Computed values

Task: estimate the HSE06 result for TaVFe2Sb2 in Pm.
Answer: computed least direct gap 0.39 eV

Q: What does HSE06 give for SrY2S4 in Pnma?
A: The computed least direct gap is 2.76 eV and the computed band gap with spin-orbit coupling is 2.76 eV.
Experiment gives it a band gap of 3.1 eV (orthorhombic).

Q: What does r2SCAN+rVV10 give for C28H30O2S2 in P-1?
A: The computed least direct gap is 0.89 eV.

Task: estimate the HSE06 result for BaFe2As2 in I4/mmm.
Answer: computed least direct gap 0.58 eV

Q: What does HSE06 give for CsCN7 in P2_12_12_1?
A: The computed least direct gap is 4.79 eV and the computed band gap with spin-orbit coupling is 4.59 eV.

Q: What does HSE06 give for RbTb2Ag3Te5 in Cmcm (remark: 4f levels left out)?
A: The computed least direct gap is 1.70 eV, the computed band gap with spin-orbit coupling is 1.36 eV and the computed least direct gap with spin-orbit coupling is 1.52 eV.

Task: estimate the HSE06 result for RbTmMgTe3 in Cmcm (remark: 4f levels left out).
Answer: computed least direct gap 2.47 eV, computed band gap with spin-orbit coupling 2.12 eV and computed least direct gap with spin-orbit coupling 2.21 eV

Task: estimate the GW (G0W0@r2SCAN) result for Ca2MnSbO6 in P2_1/m.
Answer: computed least direct gap 2.12 eV, computed band gap with spin-orbit coupling 1.87 eV, quasiparticle weight at valence top 0.73 and quasiparticle weight at conduction bottom 0.70

Q: What does HSE06 give for Cs2AuBr5 in I4mm?
A: The computed least direct gap is 1.76 eV, the computed band gap with spin-orbit coupling is 1.44 eV and the computed least direct gap with spin-orbit coupling is 1.66 eV.

Q: What does HSE06 give for Zn2MnBr6 in Ibam?
A: The computed least direct gap is 4.59 eV.

Task: estimate the HSE06 result for C8H4ClN2OTl in P2_1/c.
Answer: computed least direct gap 3.58 eV, computed band gap with spin-orbit coupling 3.53 eV and computed least direct gap with spin-orbit coupling 3.56 eV

Task: estimate the HSE06 result for Hg3(PO4)Cl in P2_13.
Answer: computed least direct gap 3.70 eV, computed band gap with spin-orbit coupling 3.57 eV and computed least direct gap with spin-orbit coupling 3.68 eV

Task: estimate the r²SCAN result for Mg2GaNbN4 in Pmn2_1.
Answer: computed least direct gap 3.47 eV

Task: estimate the HSE06 result for NaBeGaCl4 in P21/m.
Answer: computed least direct gap 5.39 eV and computed band gap with spin-orbit coupling 5.13 eV

Q: What does HSE06 give for ZnC2O4 in P21/c?
A: The computed least direct gap is 5.18 eV and the computed band gap with spin-orbit coupling is 5.17 eV.

Q: What does HSE06 give for Rb5GaCl6 in C2/m?
A: The computed least direct gap is 5.24 eV and the computed band gap with spin-orbit coupling is 5.23 eV.

Q: What does HSE06 give for Cu2HgSnS4 in Pmn2_1?
A: The computed least direct gap is 0.74 eV, the computed band gap with spin-orbit coupling is 0.73 eV and the computed least direct gap with spin-orbit coupling is 0.73 eV.
When Cu2HgSnS4 (I-42m) is measured, the band gap is 0.9 eV (powder, diffuse reflectance) and the optical gap is 0.9 eV (at an unstated temperature).

Task: estimate the r²SCAN result for YRuF6 in C2/m.
Answer: computed least direct gap 0.77 eV

Task: estimate the HSE06 result for K2TlWBr8 in P-1.
Answer: computed least direct gap 0.78 eV

Q: What does HSE06 give for Rb2PrTmS4 in P2/m (remark: 4f levels left out)?
A: The computed least direct gap is 3.10 eV.

Q: What does HSE06 give for Cd2FeSbO6 in R3?
A: The computed least direct gap is 2.87 eV and the computed band gap with spin-orbit coupling is 2.87 eV.

Q: What does HSE06 give for Cs2Sb in Pnma?
A: The computed least direct gap is 0.98 eV, the computed band gap with spin-orbit coupling is 0.81 eV and the computed least direct gap with spin-orbit coupling is 0.86 eV.

Task: estimate the HSE06 result for CrNpOSe2 in C2/m.
Answer: computed least direct gap 0.59 eV

Task: estimate the HSE06 result for CsNaTe in P4/nmm.
Answer: computed least direct gap 2.99 eV, computed band gap with spin-orbit coupling 2.62 eV and computed least direct gap with spin-orbit coupling 2.73 eV